First-principles data

MACE-MPA-0 (machine-learned potential) predicts that MnCo2Pt9 (P4/mmm) has a V/N of 14.9 A^3/atom.

HISS predicts that B2 PdAl (Pm-3m) (-1% uniaxial strain along [111]) has a V/N of 14.1 A^3/atom.

r2SCAN gives AgPAsN (P1) a V/N of 17.5 A^3/atom.

r2SCAN gives EuIrPb (P4/nmm) (at 4 GPa) a V/N of 23.7 A^3/atom.

PET-OMat-S (machine-learned potential) gives FePdS2 (P-6m2) (under an applied pressure of 8 GPa) a V/N of 14.5 A^3/atom.

r2SCAN gives Co2MnGa (P4/mmm) (P4/mmm (form 1) before relaxation) a V/N of 11.7 A^3/atom.

r2SCAN gives Ni3Rh3Al2 (Pmmm) a V/N of 12.4 A^3/atom.

PBEsol predicts that ZrNbSiGe (Pmmm) has a V/N of 17.0 A^3/atom.

r2SCAN predicts that Cu2InAlSe4 (C2) has a V/N of 23.1 A^3/atom.

HSE06 gives La2Cu2S5 (P42/m) a V/N of 22.2 A^3/atom.

Stillinger-Weber (force field) predicts that CdZnSSe (Pmm2) has a V/N of 23.6 A^3/atom.

r2SCAN predicts that MgGa2O4 (Cmce) has a V/N of 10.9 A^3/atom.

PET-OMat-S (machine-learned potential) gives Li2AuBi (Cmcm) a V/N of 21.6 A^3/atom. When Li2AuBi (F-43m) is measured, the volume is 18.38 Å³/atom (diffraction).

HSE06 gives AuSi4Sb2 (C2/m) (+1% (001) biaxial strain) a V/N of 21.8 A^3/atom.

r2SCAN predicts that HfO2 (Pbcn) (+0.75% strain applied along the [001] axis) has a V/N of 12.1 A^3/atom. In the lab, unstrained HfO2 (P21/c) shows a volume of 11.53 Å³/atom (diffraction).

rVV10 gives C14H10 (P21) (at 3 GPa) (remark: doubtful: the cell isn't fully relaxed) a V/N of 8.2 A^3/atom. Experiment gives C14H10 (P21) at ambient pressure a volume of 10.09 Å³/atom (diffraction).